* tetragonal BaO3Ti: HSE06 hybrid DFT mean atomic volume 12.9 Å³/atom [measured: volume = 12.81 Å³/atom (298 K, diffraction)]
* Hf2RuPdP2 (hafnium ruthenium palladium phosphide) (No. 40): HSE06 hybrid DFT configurational energy (I-42d ordering taken as zero) 5.178 meV/atom
* Ga3In4P6Sb (No. 160): B3PW91 calculated minimum direct energy gap 0.736 eV
* akimotoite (MgSiO3) (R-3), -1.5% uniaxial strain along [1-100]: rigid-ion Morse (force field) mean atomic volume 9.2 Å³/atom [measured: unstrained MgSiO3 (R-3): volume = 8.75 Å³/atom (diffraction)]
* C12H10AgN12 (P-1): MACE-MPA-0 (machine-learned potential) (remark: doubtful: it includes the strain energy of another functional's geometry) formation enthalpy 0.00 eV per atom
* BaO6RuSb2Sr2 (No. 156), (0001)-plane biaxial strain: +1%: OFR2 calculated bandgap 0.00 eV
* KTiSe2 (potassium titanium selenide) (No. 15): r2SCAN meta-GGA mass density 3.287 g/cm³, average nearest-neighbor distance 2.694 angstrom, a-axis lattice constant 7.864 angstrom, cell parameter along the b axis 11.61 angstrom, lattice parameter c 6.125 angstrom, interaxial angle β in the conventional cell 117.7 degrees
* Hf2NiSi2 (hafnium nickel silicide) (No. 12), (001)-plane biaxial strain: -1.2%: AM05 D(E) averaged from about 0.2 eV below to about 0.2 eV above EF 0.527 states/eV per atom